Compound & Space group & System & Functional & Remark & Result & experiment \\
\hline
Ge$_2$SbS$_3$ & P2$_1$/m & at 300 K & r2SCAN+rVV10 & - & force from third-order IFCs as % of that from second-order IFCs at classical thermal displacements 20; Γ$_{4ph}$ as a percentage of Γ$_{total}$ for heat-carrying phonons 11; percentage contribution of tunneling to thermal conductivity 5 & - \\
TmBi2O4I & P4/mmm & holes & r2SCAN+SOC & - & maximum power factor per unit relaxation time (PF/τ) at 300 K 18 ×10¹⁰ W/(m K² s); maximum power factor per unit relaxation time (PF/τ) at 600 K 34 ×10¹⁰ W/(m K² s); maximum power factor per unit relaxation time (PF/τ) at 900 K 50 ×10¹⁰ W/(m K² s) & - \\
Te2O3F2 & P-1 & - & r2SCAN+rVV10 & - & Te phonon band center 180 cm⁻¹; O phonon band center 432 cm⁻¹; F phonon band center 276 cm⁻¹ & - \\
m-HfO$_2$ & - & - & r²SCAN & - & Hf phonon band center 170 cm⁻¹; O phonon band center 468 cm⁻¹ & - \\
Li$_2$CuAs & P6$_3$/mmc & negative charge carriers (e⁻) & HSE06+SOC & - & Seebeck coefficient at 300 K and a carrier concentration of 1e+18 cm⁻³ 29 μV K⁻¹; Seebeck coefficient at 300 K and a carrier concentration of 1e+19 cm⁻³ 28 μV K⁻¹; Seebeck coefficient at 300 K and a carrier concentration of 1e+20 cm⁻³ 20 μV K⁻¹; Seebeck coefficient at 300 K and a carrier concentration of 1e+21 cm⁻³ -12 μV K⁻¹ & - \\
MgGa$_2$SiAs$_4$ & I$\bar{4}$2m & - & HSE06+SOC & - & intrinsic σ/τ along the a axis at 900 K 0.00048 ×10¹⁸ per Ω m s; c-axis electrical conductivity per relaxation time σ/τ of the undoped material at 900 K 0.00040 ×10¹⁸ per Ω m s & - \\
normal spinel ZnFe$_2$O$_4$ & - & - & r2SCAN+U & without LO-TO splitting & highest Γ-point phonon frequency 662 cm⁻¹ & highest zone-centre phonon = 647 cm⁻¹ (spinel, 300 K, Raman spectroscopy) \\
Nb3Te2 & I4/mmm & - & r2SCAN+rVV10 & without LO-TO splitting & highest Γ-point phonon frequency 269 cm⁻¹ & - \\